Compound	Symmetry	Case	experimental value	Method	Remark	Computed E$_{g}$^dir [eV]
tetragonal SnSiO$_{4}$(100) slab	P-42$_{1}$m	film thickness 4.5 Å	-	PBEsol+D3(BJ)	-	2.430
tetragonal Ba$_{3}$In$_{2}$O$_{6}$(101) slab	I4/mmm	film thickness 8.2 Å	-	rev-vdW-DF2	-	1.202
2H-carborundum(10-10) slab	-	film thickness: 16.0 Å, termination: H	bulk SiC (3C, F-43m): smallest direct gap 6.0 eV (298 K)	HSE06	-	3.914
cubic IrSi (iridium monosilicide)	P2$_{1}$3	(001) facet, film thickness 4.7 Å	-	HSE06	doubtful: the step to a band edge, which was taken from another method's bands, may not hold here	0.637
orthorhombic Ta$_{2}$O$_{5}$ (ditantalum pentoxide)	Cmmm	(010) facet, film thickness 19.7 Å	bulk Ta2O5 (Amm2): band gap 4.0 eV (powder, diffuse reflectance)	HSE06@PBE	-	3.788
GaAlO3	R3c	-	GaAlO3 (alloy, R-3c): band gap 6.45 eV (film, XPS energy-loss onset)	HSE06@PBE	-	5.379
monoclinic GeP (germanium monophosphide)	C2/m	isolated sheet, layer count 2	bulk GeP (C2/m): band gap 0.9 eV	PBE+D3	-	1.011
monoclinic In$_{3}$Ga$_{2}$As$_{5}$(11-20) slab	Cm	film thickness 4.2 Å	-	WC	-	1.878
GaBP2	P3m1	-	-	HSE06@PBE	-	1.768
In3P2As	P3m1	(11-20) surface, 10.5 Å film	-	r2SCAN	-	1.283
AgBiOCl2	Cmcm	sheet, 2 layers	-	r2SCAN+D3(BJ)	doubtful: the cells may differ in a second way, such as a distortion that only some of them made, so their differences needn't come from the stated change	1.592
tetragonal BaSrO$_{2}$(110) slab	P4/mmm	film thickness 5.4 Å	-	optB88-vdW	-	1.565
paraguanajuatite (dibismuth triselenide)	-	isolated sheet, layer count 3	Bi2Se3 (tetradymite-type layered, R-3m): optical gap 0.52 eV (few layers, film, 6 layers, optical absorption)	PBE0@PBE	-	1.175
Mg2PCl	P3m1	-	-	HSE06@PBE	-	2.556
tetragonal HfSnO$_{4}$	I4$_{1}$/amd	-	-	vdW-DF-cx	-	2.449
monoclinic Pb$_{7}$S$_{6}$Se(110) slab	C2/m	film thickness 8.3 Å	-	r2SCAN	-	1.494